Simulation summary

1. Cr3Pt (space group Pm-3m): SevenNet-l3i5 (machine-learned potential) volume per atom 12.9 Å3/atom [experiment: Cr3Pt (Pm-3n): volume = 13.08 Å³/atom (diffraction)]